Benchmark for Ba2MnTeO6 (Fm-3m)

Volume. In the lab it is 13.91 Å³/atom (diffraction) and 13.84 Å³/atom (100 K, diffraction). Calculations give 13.78 Å³/atom with r²SCAN+U+rVV10, 13.95 Å³/atom with r²SCAN+U, 13.62 Å³/atom with PBEsol, 13.87 Å³/atom with r2SCAN, 13.86 Å³/atom with HSE06, 14.49 Å³/atom with PET-OMat-S (machine-learned potential), 14.09 Å³/atom with PBE and 13.8 Å³/atom with MS2.

Curie-Weiss temperature. Measurements give -168 K (from the magnetic susceptibility, on a powder). Calculations give -235 K with r2SCAN.

Néel temperature. Experiment gives 20 K. Calculations give 40 K with r2SCAN.

Lattice constant a. Experiment gives 8.207 Å (2.1 K, neutron powder diffraction). Calculations give 8.219 Å with r2SCAN.